First-principles data

| Formula | Symmetry | System | Theory | Remark | Result | expt. |
|---|---|---|---|---|---|---|
| Sn2GeC | P3m1 | - | PBE+SOC | doubtful | density of states at the Fermi level 0.177 states/eV per atom; average Fermi velocity 4.114 10⁵ m/s | - |
| Mn3Ru3AsP2 | P-62m | - | GGA-PBE | - | density of states at the Fermi level 0.529 states/eV per atom; spin polarisation of the electronic states near the Fermi level -6.92 %; largest single-site spin moment (m_max) 3.436 μB | - |
| Ba2TiNbSe6 | P-3m1 | - | PW91 | - | density of states at the Fermi level 0.134 states/eV per atom | - |
| TiMoTe4 | P-6m2 | at 6 GPa | rev-vdW-DF2 | - | density of states at the Fermi level 0.359 states/eV per atom | - |
| 4H-Cu | P63/mmc | +1.5% uniaxial strain along [11-20] | GGA-PBE | - | density of states at the Fermi level 0.302 states/eV per atom; average Fermi velocity 9.866 10⁵ m/s | - |
| Si4Ge3C | P-43m | -3% biaxial strain in the (001) plane | GFN1-xTB (tight binding) | - | density of states at the Fermi level 0.171 states/eV per atom; elastic strain energy 16.16 meV/atom; average of the two in-plane principal stresses (tension taken as positive) -4.429 GPa | - |
| ZnCuO2 | P4/mmm | on the lattice of ZnCdO2 | LDA | - | density of states at the Fermi level 0.442 states/eV per atom; average Fermi velocity 4.090 10⁵ m/s; largest single-site spin moment (m_max) 0.000 μB | - |
| ScTi4AlN2 | P-6m2 | - | GGA-PBE | - | density of states at the Fermi level 0.713 states/eV per atom | - |
| TaC | P63/mmc | at 10 GPa | r²SCAN | - | density of states at the Fermi level 0.293 states/eV per atom; average Fermi velocity 6.707 10⁵ m/s | - |
| Zn2SbI | P-6m2 | at 0.5 GPa | PBEsol+SOC | - | density of states at the Fermi level 0.318 states/eV per atom; average Fermi velocity 6.898 10⁵ m/s | - |
| SnGe | F-43m | - | r²SCAN | - | density of states at the Fermi level 0.005 states/eV per atom; GH 36.21 GPa; Hill Young's modulus EH 88.99 GPa; elastic constant C11 89.07 GPa; elastic constant C12 37.49 GPa; elastic constant C44 45.46 GPa | - |
| Ta5Nb | P2/m | -1.2% uniaxial strain along [001] | revPBE | - | density of states at the Fermi level 1.237 states/eV per atom | - |
| PbRuO3 | Pm-3m | at 7.5 GPa | GGA-PBEsol | - | density of states at the Fermi level 0.610 states/eV per atom; spin polarisation of the electronic states near the Fermi level -2.51 %; largest single-site spin moment (m_max) 0.529 μB | - |
| PtNi3Al4 | P4/mmm | +1.6% biaxial strain in the (001) plane | LDA | - | density of states at the Fermi level 0.398 states/eV per atom | - |
| MgSiN2 | P-6m2 | - | PBEsol+D3(BJ) | - | density of states at the Fermi level 0.652 states/eV per atom; average Fermi velocity 1.779 10⁵ m/s | - |
| NiS | Fm-3m | +1% biaxial strain in the (001) plane | GGA-PBEsol | - | density of states at the Fermi level 0.662 states/eV per atom; average Fermi velocity 6.870 10⁵ m/s; elastic strain energy 2.257 meV/atom; average of the two in-plane principal stresses (tension taken as positive) 3.181 GPa | - |
| C54 TiSi2 | - | -0.8% biaxial strain in the (010) plane | GGA-PBE | - | density of states at the Fermi level 0.379 states/eV per atom; elastic strain energy 2.666 meV/atom; average of the two in-plane principal stresses (tension taken as positive) -3.638 GPa | - |
| Ge2Ga2Te5 | P-3m1 | at 3 GPa | LDA (VWN) | - | density of states at the Fermi level 0.396 states/eV per atom | - |
| PtNiSi | P63/mmc | - | revPBE | - | density of states at the Fermi level 0.625 states/eV per atom | - |
| NiPt | P-6m2 | - | GGA-PBEsol | - | density of states at the Fermi level 1.724 states/eV per atom; spin polarisation of the electronic states near the Fermi level -75.97 %; largest single-site spin moment (m_max) 0.797 μB | Ni0.5Pt0.5 (alloy, Fm-3m): ordered moment = 0.28 μB (for Ni, magnetic diffuse neutron scattering) |
| AuAgHg2 | Pmm2 | -1.5% biaxial strain in the (001) plane | GGA-PBEsol | - | density of states at the Fermi level 0.322 states/eV per atom; average of the two in-plane principal stresses (tension taken as positive) -1.546 GPa | - |
| Ge | Im-3m | at 0.5 GPa | WC | - | density of states at the Fermi level 0.492 states/eV per atom; average Fermi velocity 16.18 10⁵ m/s; elastic constant C11 57.81 GPa; elastic constant C12 85.96 GPa; elastic constant C44 21.07 GPa | - |
| antiperovskite Co3InN | - | - | AM05 | - | density of states at the Fermi level 0.668 states/eV per atom; spin polarisation of the electronic states near the Fermi level -26.12 %; largest single-site spin moment (m_max) 0.842 μB | - |
| PbFeO2 | P4/mmm | - | GGA-PBE | - | density of states at the Fermi level 1.136 states/eV per atom; average Fermi velocity 1.601 10⁵ m/s; spin polarisation of the electronic states near the Fermi level -87.72 %; largest single-site spin moment (m_max) 3.382 μB | - |